compound  space group  case  functional  remark  result  measured
AgLiTaNbO6  R3  -  r2SCAN  doubtful: it includes the strain energy of another functional's geometry  formation energy from the elements -2.43 eV atom⁻¹  -
rhombohedral LaBiAl2O6 (lanthanum bismuth aluminum oxide)  R32, #155  (0001) plane strained biaxially by +0.75%  PET-OMAD-S (machine-learned potential)  -  total energy per atom referenced to zero strain 1.633 meV/atom; average in-plane stress (σ_xx + σ_yy)/2 (tensile > 0) 3.185 GPa  -
trigonal ZnSiN2  P3m1, #156  -1% uniaxial strain parallel to [0001]  PBEsol  -  mean atomic volume 10.4 A^3/atom  -
PbTi2SnS6  P4/mmm  -  PBE  doubtful  average DOS within approximately ±0.2 eV of the Fermi level 0.260 states/eV per atom  -
orthorhombic CdAl2O4 (cadmium aluminum oxide)  Pnma, #62  -  r2SCAN+rVV10  -  calculated direct gap E_g,dir 2.985 eV  -
PbSnF4  C2221  +2% biaxial strain in the (010) plane  PBEsol  -  mean atomic volume 18.3 A^3/atom  -
cubic intermetallic Ti4PdPt3Sn4  P-43m, #215  -  PBEsol  -  m_e* 1.32 m₀  -
tetragonal LiMg6GaO8 (lithium magnesium gallium oxide)  P4/mmm, #123  +2% strain along [110], no Poisson relaxation  vdW-DF-cx  -  calculated direct gap E_g,dir 2.648 eV  -
orthorhombic HfZrTi2O8 (hafnium zirconium titanium oxide)  C222, #21  +3.6% uniaxial strain parallel to [001]  MACE-MPA-0 (machine-learned potential)  -  mean atomic volume 13.3 A^3/atom  -
trigonal PbGeBr6  P312, #149  fixed PbSnBr6 cell  r2SCAN+D3(BJ)  without LO-TO splitting  maximum zone-center phonon frequency (no LO-TO splitting) 211 cm^-1  -
hexagonal InGaTe3 (indium gallium telluride)  P63/mmc, #194  -  WC  doubtful: it includes the strain energy of another functional's geometry  formation energy from the elements -0.07 eV atom⁻¹  -
hexagonal AlTi6SiC4  P-6m2, #187  (0001) plane strained biaxially by -0.75%  PBEsol  -  strain component in the direction normal to (0001) 0.414 %  -
monoclinic In2Hf2O7 (indium hafnium oxide)  C2/m, #12  -  HSE06@PBE  -  calculated direct gap E_g,dir 4.253 eV  -
tetragonal intermetallic CoPtNi2  P4mm, #99  -  PBEsol  -  total magnetic moment per atom 0.86 μ_B/atom  -
monoclinic LaLuTa2O8 (lanthanum lutetium tantalum oxide)  P2, #3  -  MACE-MPA-0 (machine-learned potential)  -  lowest optical phonon frequency at Γ (imaginary shown as negative) 16.61 cm^-1  -
hexagonal BP  P-6m2, #187  initial structure: WC type  HSE03  -  calculated VBM–CBM gap 0.00 eV  BP (F-43m): band gap 2.0 eV (300 K)
hexagonal Al5C3N  P63/mmc, #194  -1% uniaxial strain parallel to [0001]  PBEsol  -  strain averaged over the two transverse directions 0.171 %  -
CdZnO2  P-6m2  on the lattice of MgZnO2  PBEsol  -  average DOS within approximately ±0.2 eV of the Fermi level 0.028 states/eV per atom  -
hexagonal NbFe6Si6 (niobium iron silicide)  P6/mmm, #191  -  PBEsol  -  formation energy from the elements -0.55 eV atom⁻¹  -
Sn3GeSi2N8  Pm  +1.5% uniaxial strain along [010], other dimensions held  PET-OMat-S (machine-learned potential)  -  total energy per atom referenced to zero strain 2.952 meV/atom; σ (uniaxial, tension positive) 4.413 GPa  -
NbVSi2  Cmmm  -  rVV10  doubtful: it includes the strain energy of another functional's geometry  formation energy from the elements -0.19 eV atom⁻¹  -
orthorhombic W2TaCN2  Amm2, #38  fixed VW2CN2 cell  PBEsol  -  calculated VBM–CBM gap 0.00 eV  -
GeSiO4  Cmmm  on the lattice of SnSiO4  GW (G0W0@PBE)  -  calculated direct gap E_g,dir 2.906 eV  -
orthorhombic SbB5P6  Amm2, #38  -  PBE+D3(BJ)  -  formation energy from the elements 0.43 eV atom⁻¹  -
tetragonal HfMn2P (hafnium manganese phosphide)  I41/amd, #141  -  PBE  -  mean atomic volume 13.3 A^3/atom  -
Ba2CdO3  C2/c  -  PBEsol  doubtful  hole effective mass m_h* harmonically averaged over directions 1.862 m₀  -
MgNbO3  Pm-3m  -  r2SCAN  -  average DOS within approximately ±0.2 eV of the Fermi level 0.258 states/eV per atom  -
wurtzite ZnS  -  -  PBE  -  calculated direct gap E_g,dir 2.084 eV  band gap 3.91 eV (2H, 2 K, gap at Gamma)
Si2N2O  Cmc21  +2% uniaxial strain along [001]  PBEsol+D3(BJ)  -  calculated VBM–CBM gap 5.27 eV  -
Ir6Li6Zn2SnGe  Fmm2  -  LDA  -  mean atomic volume 13.3 A^3/atom  -
tetragonal La4MnFe3Si4 (lanthanum manganese iron silicide)  P-4m2, #115  (110) biaxial strain, ε_∥ = +4.5%, ε_⊥ = 0  PBEsol  -  ⟨d_NN⟩ 2.570 angstrom; min. Fe–1NN distance 2.344 angstrom; longest Fe–neighbour distance in the first coordination sphere 2.352 angstrom  -
cubic Na3InF6 (sodium indium fluoride)  Fm-3m, #225  -  r2SCAN  -  mean atomic volume 14.8 A^3/atom  -